Simulation summary

1. Mg2Cd3O5 (I-4m2): SevenNet-0 (machine-learned potential) average volume per atom 15.0 Å³/atom
2. Ti2Si3C3Sn2 (R3m): DFT-LDA average volume per atom 15.0 Å³/atom
3. 8H-SiC, uniaxial strain ε = -3% along [0001]: DFT-LDA average volume per atom 9.9 Å³/atom; vs experiment: unstrained SiC (8-layer polytype, P63mc): volume 10.34 Å³/atom (diffraction)
4. TiSiC₂ (R3m, #160): DFT (PBEsol) average volume per atom 11.6 Å³/atom